1. NaBaAgSnS4 (space group I-4), at 3 GPa: DFT (PBEsol) atomic volume 23.3 Å³ per atom
2. Sr2GeS4 (space group P21/m): vdW-DF2 atomic volume 27.1 Å³ per atom
3. indium tin selenide In2SnSe (space group No. 122): N12 atomic volume 33.2 Å³ per atom
4. monoclinic GaTe: r2SCAN+D3(BJ) atomic volume 30.5 Å³ per atom [experimental value: volume = 29.94 Å³/atom (diffraction)]
5. C3HfSi2 (space group No. 156): PET-OMAD-S (machine-learned potential) atomic volume 12.1 Å³ per atom
6. Mg4O8PbSi (space group No. 156): PET-OMAD-S+D3(BJ) (machine-learned potential) atomic volume 11.3 Å³ per atom
7. Ag8Te3Se (space group P1): DFT (r2SCAN) atomic volume 22.6 Å³ per atom
8. TiCu4Al3 intermetallic (space group No. 139): DFT (r2SCAN) atomic volume 13.2 Å³ per atom
9. chalcostibite CuSbS2 (space group Pnma): DFT (r2SCAN) atomic volume 21.0 Å³ per atom [experimental value: volume = 20.69 Å³/atom (diffraction)]
10. Pt2S2Se4Ti (space group No. 156): rVV10 atomic volume 21.6 Å³ per atom
11. MgPdCuGa (space group F-43m): DFT (r2SCAN) atomic volume 14.4 Å³ per atom
12. HfWSi2C4 (space group P3m1): PET-OMAD-S (machine-learned potential) atomic volume 12.2 Å³ per atom
13. lead chromium fluoride PbCrF6 (space group No. 148): SevenNet-0 (machine-learned potential) (remark: doubtful: it relaxed to a cell whose proportions differ from the given one's by over 8%) atomic volume 18.0 Å³ per atom
14. Ni2Al3 (space group P63/mmc): rMS-RPBEl atomic volume 14.7 Å³ per atom
15. CaRhAg intermetallic (space group No. 74): DFT (PBEsol) atomic volume 18.9 Å³ per atom
16. PdPb2 intermetallic (space group No. 140): DFT (r2SCAN) atomic volume 23.6 Å³ per atom [experimental value: volume = 22.95 Å³/atom (diffraction)]